r2SCAN meta-GGA run on LaNaSeSO₈ in P3m1 (remark: doubtful) finished: c-axis length = 7.346 Å, average Na-site bond length (6 nearest neighbors) = 2.345 Å
DFT-LDA run on CaRhCl₆ in R3̄ finished: calculated Eg = 0.00 eV
HSE06 hybrid DFT run on KCdCrBr₆ in P312, -0.5% biaxial strain in the (0001) plane finished: a = 6.886 Å, c-axis length = 7.347 Å, ρ_calc = 3.759 g/cc, average nearest-neighbor distance = 2.641 Å, distance from bromine to the closest atom in its first coordination shell = 2.521 Å, distance from bromine to the furthest atom in its first coordination sphere = 2.777 Å
HSE06 hybrid DFT run on KMg₄As₃ in P4/mmm finished: calculated Eg = 1.62 eV
AM05 run on CoNi₈ in I4/mmm finished: magnetic moment per atom = 0.74 μB/atom
MACE-MPA-0 (machine-learned potential) run on Mn₅P₃ in I4/mcm finished: modulus of rigidity (Hill average) = 61.30 GPa, Young's modulus (Voigt–Reuss–Hill average) = 159.1 GPa, elastic constant C11 = 212.4 GPa, elastic constant C12 = 85.46 GPa, elastic constant C13 = 113.2 GPa, elastic constant C33 = 143.0 GPa
HSE06@PBE run on SnGe₃Se₃Te in Pm, +1.12% shear strain between [010] and [100] finished: calculated Eg = 0.89 eV
GGA-PBEsol run on LaAu₃As₂ in C2/m finished: mean density of states in a window of roughly ±0.4 eV centred on EF = 0.216 states/eV per atom
MS-B86bl run on K2GeCl6 in I4/m finished: enthalpy of formation = -1.33 eV per atom
r2SCAN meta-GGA run on CsIrF₆ in R3̄m, -0.75% uniaxial strain along [0001] (remark: doubtful) finished: strain energy per atom = 0.317 meV/atom
HSE06 hybrid DFT run on LiTaO3 in R-3c finished: atomic volume = 10.6 Å3/atom; vs measured: LiTaO3 (R3c): volume = 10.57 Å³/atom (293 K, diffraction)
HSE06 hybrid DFT run on baddeleyite-type TaNO, at 5 GPa finished: calculated Eg = 3.15 eV; vs measured: TaNO (P21/c) at ambient pressure: band gap = 2.29 eV
GGA-PBEsol run on Fe₂Co₃Cu₃ in P4̄m2 finished: mean density of states in a window of roughly ±0.2 eV centred on EF = 0.698 states/eV per atom, spin polarization ratio near the Fermi energy = -51.25 %, largest atomic spin magnetic moment = 2.644 μ_B
PET-OMat-S (machine-learned potential) run on CuGaSiSe₄ in C2 finished: atomic volume = 24.0 Å3/atom
GGA-PBEsol run on Sc6YGaN8 in C2 finished: enthalpy of formation = -1.76 eV per atom
DFT-LDA run on Pt₃AgCu₂Al₂ in Pmmm finished: atomic volume = 13.6 Å3/atom
rVV10 run on C₃H₉ClSn in P2₁/m finished: atomic volume = 11.4 Å3/atom
GGA-PBEsol run on Zr₂TaMn₃ in P4/mmm finished: mean density of states in a window of roughly ±0.2 eV centred on EF = 0.986 states/eV per atom, largest atomic spin magnetic moment = 0.001 μ_B
HSE06 hybrid DFT run on BaSr2ZnSb2O in I4mm finished: calculated Eg = 0.00 eV
r2SCAN meta-GGA run on L12 Ni3Ge in Pm-3m finished: atomic volume = 11.0 Å3/atom
r2SCAN meta-GGA run on HfNb₂WC₃ in R3m, at 1.5 GPa finished: atomic volume = 12.4 Å3/atom
GGA-PBEsol run on K₂LiBi in Cmcm finished: calculated Eg = 0.43 eV
GGA-PBEsol run on CsMnBr3 in Pm-3m finished: atomic volume = 29.6 Å3/atom; vs measured: CsMnBr3 (P63/mmc): volume = 32.76 Å³/atom (diffraction)
PET-OMat-S (machine-learned potential) run on NiAg₂Cu₄ in R3m finished: enthalpy of formation = 0.12 eV per atom
MACE-MPA-0 (machine-learned potential) run on AlNb₂Mo in Immm finished: lowest q = 0 optical phonon frequency ν_opt (minus sign if imaginary) = 137.2 cm-1
rMGGAC run on Na₂Mg₂AsP in P4̄m2 finished: calculated min. direct gap = 2.339 eV
evGW@r²SCAN run on LaYAl2O6 in P4/mmm finished: calculated min. direct gap = 6.001 eV
r2SCAN meta-GGA run on Y₃AlO₆ in R3, at 9 GPa finished: a = 5.485 Å, c-axis length = 13.72 Å, ρ_calc = 5.431 g/cc, average nearest-neighbor distance = 1.993 Å, minimum distance from Al to any other atom = 1.897 Å
r2SCAN meta-GGA run on Ti₅In₂ in C2/m, -1% uniaxial strain along [001] finished: distance from titanium to the furthest atom in its first coordination sphere = 3.213 Å, mean lateral strain ε_lat = 0.360 %
SCAN+rVV10 run on In3S4 in C2/m, on the lattice of Bi3S4 finished: mean density of states in a window of roughly ±0.2 eV centred on EF = 0.174 states/eV per atom
vdW-DF3-opt1 run on CdCN2 in R-3m, -2.4% biaxial strain in the (0001) plane finished: electron band mass = 0.71 m0
PET-OMat-S (machine-learned potential) run on ScTi3P2 in I4mm finished: enthalpy of formation = -1.08 eV per atom